Simulation summary

As measured, InMnO3 (P63cm) has an ordered moment of 3.25 μB (for Mn, at 1.5 K, by neutron diffraction, on a powder). At the r²SCAN level, InMnO$_3$ (No. 194) (remark: not the ground state) shows a DOS within ~0.4 eV of E$_F$ of 0.102 states/eV per atom, an electron spin polarization in an energy window around E$_F$ of 96.44 % and a maximum local spin moment of 3.729 μB. At the WC level, Pd2Cu2InSnBi2 (P3m1) (1 + 1 superlattice) (remark: doubtful: it includes the strain energy of another functional's geometry) shows a ΔE$_f$ of -0.2 eV atom⁻¹. According to GGA-PBE, BaSrF$_4$ (No. 129) (2/2 superlattice) has a crystal density of 4.472 g/cm³, a mean nearest-neighbour (NN) spacing of 2.612 angstrom, a lattice constant a of 4.278 angstrom, a unit-cell edge length c of 12.21 angstrom, a Ba–neighbour distance averaged over the 8 closest atoms of 2.680 angstrom and a Sr–neighbour distance averaged over the 8 closest atoms of 2.578 angstrom. At the GGA-PBEsol level, CeCuSn (No. 194) shows a calculated electronic band gap of 0.0 eV. According to GGA-PBE, Hf$_2$TiCrN$_4$ (No. 164) (1/1 superlattice) has a ΔE$_f$ of -1.1 eV atom⁻¹. According to GGA-PBEsol, KNaH2O2 (Pm) has an average electron effective mass of 0.48 m_0. According to GGA-PBE, Al6SnAu (P4/mmm) (1 + 1 superlattice) (remark: doubtful: the k-mesh, or the interpolation on it, may be too coarse) has a DOS within ~0.4 eV of E$_F$ of 0.434 states/eV per atom. At the r²SCAN level, AsMoP<sub>2</sub>SbW (No. 8) (m/n superlattice, m = 1, n = 1) shows a ΔE$_f$ of -0.1 eV atom⁻¹.